{"formula": "Sb2S3", "sg": "R-3c", "xc": "r2SCAN", "volume [Å³ per atom]": 28.1, "observed": "Sb2S3 (Pnma): volume = 24.25 Å³/atom (diffraction)"}
{"formula": "MnPt2Pd8", "sg": "C2/m", "case": "spins alternating (001) planes", "xc": "PBEsol", "volume [Å³ per atom]": 14.5}
{"formula": "C4H8N2O2Se", "sg": "P-1", "xc": "rVV10", "volume [Å³ per atom]": 9.6}
{"formula": "Ca3Cu2O4Cl2", "sg": "I4/mmm", "case": "+2% biaxial strain in the (100) plane", "xc": "PBEsol", "volume [Å³ per atom]": 14.4}
{"formula": "Pb2Sn2HgS5", "sg": "Cm", "case": "Cm order with 38% unlike pairs", "xc": "r2SCAN", "volume [Å³ per atom]": 25.9}
{"formula": "B20 CoSi", "sg": "P213", "case": "+1% uniaxial strain along [111]", "xc": "GFN1-xTB (tight binding)", "volume [Å³ per atom]": 11.5}
{"formula": "TaW7", "sg": "Cmmm", "xc": "PET-MAD-S 1.6 (machine-learned potential)", "volume [Å³ per atom]": 16.2}
{"formula": "Bi4Se3", "sg": "C2/m", "xc": "HSE06", "volume [Å³ per atom]": 32.6, "observed": "Bi4Se3 (R-3m): volume = 30.08 Å³/atom (diffraction)"}
{"formula": "WRh2Al", "sg": "P4/mmm", "case": "-2% biaxial strain in the (100) plane", "xc": "HSE06", "volume [Å³ per atom]": 13.3}
{"formula": "CuCNSe", "sg": "P63mc", "xc": "PBEsol", "volume [Å³ per atom]": 19.2}
{"formula": "LaYLu2O6", "sg": "P4/mmm", "xc": "MACE-MPA-0 (machine-learned potential)", "volume [Å³ per atom]": 14.9}
{"formula": "TiCu2", "sg": "Cmcm", "xc": "HSE06", "volume [Å³ per atom]": 13.3}